[r2SCAN+D3(BJ)] tetragonal Ca3Sc2O6 in I4/mmm: calculated minimum vertical band gap = 3.430 eV
[DSH] trigonal InAlN2 in P3m1, uniaxial [0001] strain of +0.75%: calculated minimum vertical band gap = 1.816 eV; vs expt.: Al0.5In0.5N (alloy, wurtzite, P63mc): optical gap 2.56 eV (film, sputtered on sapphire, degenerate n-type 10^20-10^21 cm-3, Burstein-Moss shifted)
[r2SCAN+D4] BaHBrCl in Pm, +1% biaxial strain in the (001) plane, other dimensions held: calculated minimum vertical band gap = 5.589 eV
[SOGGA11] wurtzite BP, uniaxial [0001] strain of -3.6%: calculated minimum vertical band gap = 2.616 eV; vs expt.: BP (F-43m): smallest direct gap 4.25 eV (film, photo- and electroreflectance)
[DSH] CsHf2N3 in P-3m1: calculated minimum vertical band gap = 2.933 eV
[HSE06+D3(BJ)] monoclinic C2F6S in P2_1/m, at 4 gigapascals: calculated minimum vertical band gap = 7.021 eV
[HSE06+D3(BJ)] As4S3O in P1, +3% biaxial strain in the (001) plane, other dimensions held: calculated minimum vertical band gap = 1.004 eV, strain energy per atom = 11.47 meV per atom, average in-plane stress (tensile positive) = 2.741 GPa
[B1WC] In2GaAlAs4 in Cm, on the lattice of In2GaAlSb4 (remark: doubtful: the k-mesh, or the interpolation on it, may be too coarse): calculated minimum vertical band gap = 0.284 eV
[HSE06] cubic SrGa2O4 in Fd-3m, using the SrSc2O4 cell parameters: calculated minimum vertical band gap = 3.190 eV
[PBEsol+D3(BJ)] Al4Se3S3 in Cm, -0.5% uniaxial strain along [001]: calculated minimum vertical band gap = 1.547 eV
[GW (G₀W₀@HSE06)] rhombohedral NaRhSe2 in R-3m: calculated minimum vertical band gap = 1.930 eV
[HSE06] tetragonal Hg2SiGeP4 in I-4: calculated minimum vertical band gap = 1.449 eV, hole effective mass (harmonic mean over directions) = 0.211 m₀
[r2SCAN] tetragonal B2AsN in P-4m2, (001) plane strained biaxially by +1%: calculated minimum vertical band gap = 0.198 eV
[HSE06] trigonal GaAl2PAs2 in P3m1, at 2 gigapascals: calculated minimum vertical band gap = 2.479 eV
[HSE06] rhombohedral SrBi2Ga2O7 in R32: calculated minimum vertical band gap = 4.582 eV
[RS-DDH+SOC] rhombohedral SrGa2H6 in R3m: calculated minimum vertical band gap = 4.039 eV
[HSE06] trigonal RbInMo2O8 in P-3m1: calculated minimum vertical band gap = 5.848 eV
[LDA] rhombohedral In3GaAlN5 in R3m: calculated minimum vertical band gap = 0.331 eV
[HSE06] tetragonal BeZn3Te4 in P-4m2: calculated minimum vertical band gap = 2.676 eV
[HLE17] triclinic AlZn2SbSO5 in P1, using the ScZn2SbSO5 cell parameters: calculated minimum vertical band gap = 0.786 eV
[HSE06] trigonal Si6GeC5 in P31m, applied [1-100]–[0001] shear of +4.5%: calculated minimum vertical band gap = 2.161 eV, strain energy per atom = 9.386 meV per atom, stress in shear = 5.702 GPa
[HSE06] monoclinic Rb2OsO2F4 in C2/m, applied [010]–[100] shear of +1.5%: calculated minimum vertical band gap = 3.181 eV
[LDA] tetragonal InAl2P2As in I-4m2, (110) plane strained biaxially by -4.5%: calculated minimum vertical band gap = 1.350 eV
[SG4] monoclinic NaRbBi2Te4 in C2: calculated minimum vertical band gap = 1.058 eV